Computed values

| formula | space group | system | method | remark | smallest vertical quasi-particle gap at the G₀W₀ level with an r²SCAN reference [eV] | smallest vertical gap minus band gap by single-shot GW on r2SCAN orbitals [eV] | measured |
|---|---|---|---|---|---|---|---|
| Fr2KYCl6 | Fm-3m | - | G₀W₀@r2SCAN | - | 8.06 | 0.00 | - |
| In2Se3 | R3m | - | G₀W₀@r2SCAN | - | 1.64 | 0.12 | band gap = 1.25 eV (alpha (3R), rhombohedral layered, 300 K, scanning tunnelling spectroscopy) |
| α-LiSiON | - | - | G₀W₀@r2SCAN | - | 8.33 | 0.00 | - |
| Sr2Sn | Pnma | start: r²SCAN | G₀W₀@r2SCAN | - | 0.75 | 0.00 | - |
| LiPF6 | R-3 | start: r²SCAN | G₀W₀@r2SCAN | - | 14.25 | 0.00 | - |
| ZnSi2S5 | C222 | - | G₀W₀@r2SCAN | - | 4.55 | 0.26 | - |
| double perovskite barium indium niobate | - | - | G₀W₀@r2SCAN | - | 5.49 | 0.06 | - |
| Na2MgC4 | P-4m2 | start: r²SCAN | G₀W₀@r2SCAN | - | 7.03 | 0.06 | - |
| RbCaBi | P4/nmm | start: r²SCAN | G₀W₀@r2SCAN | - | 2.05 | 0.11 | - |
| Li3Nd2LuSe2S4 | P-3m1 | start: r²SCAN | G₀W₀@r2SCAN | 4f levels left out | 3.94 | 0.97 | - |
| Al3PS3 | Cm | start: r²SCAN | G₀W₀@r2SCAN | - | 3.08 | 0.02 | - |
| K3Au(N3)2 | P-3m1 | start: r²SCAN | G₀W₀@r2SCAN | - | 4.65 | 0.12 | - |
| Sr2GaNbO6 | I4/m | - | G₀W₀@r2SCAN | - | 5.42 | 0.00 | band gap = 3.8 eV (powder, diffuse reflectance) |
| BaSrPtH6 | Aea2 | start: r²SCAN | G₀W₀@r2SCAN | - | 2.63 | 0.03 | - |
| NaClF2 | P3121 | start: r²SCAN | G₀W₀@r2SCAN | - | 7.21 | 0.00 | - |
| Ba3TiO5 | I4/mcm | - | G₀W₀@r2SCAN | - | 4.79 | 0.00 | - |
| Li3PS4 | P-43m | start: r²SCAN | G₀W₀@r2SCAN | - | 5.86 | 0.10 | - |
| caesium auride (CsAu) | Pnma | start: r²SCAN | G₀W₀@r2SCAN | - | 1.45 | 0.00 | - |
| magnesium scandium selenide spinel | - | - | G₀W₀@r2SCAN | - | 2.71 | 0.00 | optical gap = 2.3 eV (a weak edge, below a stronger one near 2.8 eV, at 295 K, from a Tauc plot of absorption, on a powder) |
| Ra3In2O5Cl2 | I4/mmm | start: r²SCAN | G₀W₀@r2SCAN | - | 3.59 | 0.74 | - |
| dipotassium triselenide (K2Se3) | P2_12_12 | start: r²SCAN | G₀W₀@r2SCAN | - | 2.57 | 0.03 | - |
| Tl2Au4Se3 | Pmmn | start: r²SCAN | G₀W₀@r2SCAN | - | 1.70 | 0.03 | - |
| RbKSe | Pnma | start: r²SCAN | G₀W₀@r2SCAN | - | 4.02 | 0.00 | - |
| CsKS3 | Cmc2_1 | start: r²SCAN | G₀W₀@r2SCAN | - | 3.59 | 0.10 | - |
| ordered AuI0.75Cl0.25 | Cmm2 | start: r²SCAN | G₀W₀@r2SCAN | - | 2.66 | 0.20 | - |
| low-cristobalite AlPO4 | C2221 | - | G₀W₀@r2SCAN | - | 9.50 | 0.00 | - |
| KSbS2 | C2/c | start: r²SCAN | G₀W₀@r2SCAN | - | 2.92 | 0.02 | band gap = 1.67 eV (polycrystal, 300 K, database entry flagged as not calculated) |
| CsAlTiO4 | F-43m | start: r²SCAN | G₀W₀@r2SCAN | - | 6.93 | 0.06 | - |
| zinc-blende AlP | F-43m | start: r²SCAN | G₀W₀@r2SCAN | - | 4.50 | 1.77 | smallest direct gap = 3.62 eV (experimental value from Madelung's handbook) |
| Cs2NaYCl6 | Fm-3m | - | G₀W₀@r2SCAN | - | 8.46 | 0.00 | - |
| KMg4AsP2 | R-3m | start: r²SCAN | G₀W₀@r2SCAN | - | 2.65 | 0.09 | - |
| ZrSnS3 | Pnma | start: r²SCAN | G₀W₀@r2SCAN | - | 1.82 | 0.00 | band gap = 1.16 eV (powder, optical measurement) |